DFT results

| Formula | Symmetry | System | Functional | Remark | Ionization energy [eV] | measured |
|---|---|---|---|---|---|---|
| PNbS4(100) surface | I-4 | film 8.4 angstroms in thickness | DFT (PBE) | doubtful: the cells may differ in a second way, such as a distortion that only some of them made, so their differences needn't come from the stated change | 5.9 | - |
| Al2O3(11-20) surface | R3m | film 10.6 angstroms in thickness | DFT (PBEsol) | - | 6.7 | - |
| wurtzite ZnO(10-10) surface | - | film 11.2 angstroms in thickness | PBE+D3(BJ) | - | 5.8 | ionisation energy = 7.82 eV ((10-10) face) |
| chalcopyrite CuInS2(110) surface | I-42d | film 7.9 angstroms in thickness | DFT (PBE) | - | 5.1 | CuInS2 (I-42d): ionisation energy = 5.05 eV |
| ordered HgS0.5Se0.5(11-20) surface | P3m1 | film 8.5 angstroms in thickness | DFT (PBEsol) | - | 5.6 | - |
| B2NP(11-20) surface | R3m | film 5.8 angstroms in thickness | LAK | - | 5.6 | - |
| ordered Mg0.5Zn0.5O(11-20) surface | R3m | film 9.8 angstroms in thickness | PBE0@PBE | - | 7.4 | - |
| CuScSe2 | I-42d | (110) surface, 6.0 Å film | rev-vdW-DF2 | - | 5.5 | - |